* TaNbRu2 (space group P4/mmm), (110) surface, 8.7 Å film: DFT-PBE average nearest-neighbor distance 2.652 angstrom, slab thickness d between the centres of the outermost atoms 6.711 angstrom, smallest interatomic separation 2.576 angstrom
* monoclinic K5NaSb2O8 (space group P2, no. 3), N dopant on an O site (N_{O}) (site 2 of 4), 6.25% N substitution: DFT-PBEsol total magnetic moment per cell 1 μ_B, maximum local spin moment 0.566 μ_B
* InAlSO2 (space group P1): r2SCAN+D3(BJ) E_f -1.97 eV/atom
* orthorhombic BaCaLi2Zn2 (space group Amm2, no. 38): SevenNet-0 (machine-learned potential) V/N 26.0 Å^3/atom
* trigonal Si3GeSn2 (space group P3m1, no. 156): DFT-PBEsol D(E) averaged from about 0.2 eV below to about 0.2 eV above EF 0.234 states/eV per atom
* rhombohedral FeCoSi4 (space group R-3m, no. 166): SevenNet-l3i5 (machine-learned potential) bulk elastic modulus 175 GPa
* Li2Pt3B (space group P4332), (001) surface, 10.1 Å film: DFT (LDA) D(E) averaged from about 0.2 eV below to about 0.2 eV above EF 0.267 states/eV per atom
* monoclinic RbBSe3 (space group P2_1/c, no. 14), (001) facet, thickness t = 5.9 Å: DFT-PBE E_vac − E_CBM 2.74 eV
* hexagonal ScAu3 (space group P6_3/mmc, no. 194), neutral Au self-interstitial (Au_{i}), 24-atom simulation cell, Sc-rich chemical potentials: DFT-PBE E_form 2.90 eV
* trigonal MgCd2ZnS4 (space group P3m1, no. 156), (11-20) facet, thickness t = 4.0 Å: PW91 calculated VBM–CBM gap 3.08 eV
* Sn3Si2GeO12 (space group P2): rigid-ion Morse (force field) elastic-constant Debye temperature TD 219.2 K
* monoclinic TiGeSi (space group P2/c, no. 13), (001) facet, thickness t = 4.3 Å: DFT-r2SCAN electron work function 3.87 eV
* matlockite-type BaFCl (space group P4/nmm, no. 129), neutral Ba self-interstitial (Ba_{i}), 24 atoms per supercell: DFT-PBE (remark: doubtful: the result may have an error that comes from the set-up or the analysis) largest atomic shift in the host crystal 2.444 angstrom
* wurtzite aluminum nitride, neutral N antisite on the Al site (N_{Al}), 36-atom simulation cell, Al-rich chemical potentials: PET-OMat-S (machine-learned potential) E_form 12.31 eV
* beta-tin(IV) nitride, (0001) facet, thickness t = 3.4 Å: DFT-r2SCAN E_vac − E_CBM 4.75 eV
* KHg2 (space group Imma): MACE-MPA-0 (machine-learned potential) E_f -0.28 eV/atom; vs experiment: formation enthalpy -20 kcal/mol (298 K)
* orthorhombic TaNb3Sb4 (space group Pmm2, no. 25), neutral Ta vacancy (V_{Ta}), pure-element reservoirs, 32-atom supercell: MACE-MPA-0 (machine-learned potential) E_form -0.18 eV
* monoclinic WMoSeTe3 (space group Pm, no. 6), free-standing 2D crystal, 1 ML: PBE0@PBE calculated lowest direct bandgap 2.293 eV
* monoclinic In4GaAs4Sb (space group Cm, no. 8), neutral Ga antisite on the In site (Ga_{In}) (site 1 of 4), 30 atoms per supercell: DFT-PBEsol average outward breathing displacement of the defect's nearest neighbours -0.133 angstrom, largest atomic shift in the host crystal 0.153 angstrom
* TaReS2Te2 (space group Imm2), (110) surface, 10.2 Å film: DFT-PBEsol electron work function 4.69 eV
* trigonal Au2Ag (space group P-3m1, no. 164): DFT-PBEsol (remark: doubtful) D(E) averaged from about 0.4 eV below to about 0.4 eV above EF 0.328 states/eV per atom
* monoclinic Mo3S4Se2 (space group Cm, no. 8): PET-OMAD-S+D3(BJ) (machine-learned potential) Voigt–Reuss–Hill shear modulus 50.64 GPa, VRH Young's modulus 125.0 GPa, Hill-averaged Poisson ratio 0.234
* cubic germanium (space group Ia-3, no. 206): optB86b-vdW D(E) averaged from about 0.4 eV below to about 0.4 eV above EF 0.230 states/eV per atom
* platinum(IV) sulfide, free-standing 2D crystal: revPBE E_vac − E_CBM 4.29 eV
* C54 titanium disilicide, (001) facet, thickness t = 10.6 Å: DFT-PBEsol average nearest-neighbor distance 2.508 angstrom, slab thickness d between the centres of the outermost atoms 8.511 angstrom, smallest interatomic separation 2.484 angstrom
* AlIn2Ga3P6 (space group Cm): revPBE+D3(BJ) average electron effective mass 0.15 m_0
* cubic zirconium dodecaboride (space group Fm-3m, no. 225): PET-OMAD-S (machine-learned potential) V/N 7.7 Å^3/atom; vs experiment: volume 7.82 Å³/atom (293 K, diffraction)
* orthorhombic Ni2CuAl3 (space group Cmmm, no. 65), (010) facet, thickness t = 12.3 Å: EAM (force field) surface energy 1.10 J/m^2
* monoclinic Pb2Zr2Se5S (space group Pm, no. 6): DFT-PBE (remark: doubtful: the average over energy may be far from the value at the Fermi level itself, and can even change the other way) D(E) averaged from about 0.4 eV below to about 0.4 eV above EF 0.254 states/eV per atom
* kawazulite (Bi2Te2Se), free-standing 2D crystal, 2L: PBE+D3(BJ) average electron effective mass 0.08 m_0
* rhombohedral PbSnSeTe (space group R3m, no. 160), (11-20) facet, thickness t = 4.4 Å: DFT (LDA) (remark: doubtful: it includes the strain energy of another functional's geometry) surface energy 0.32 J/m^2
* monoclinic CaBe2As2 (space group C2/m, no. 12): PET-OMat-S (machine-learned potential) V/N 17.9 Å^3/atom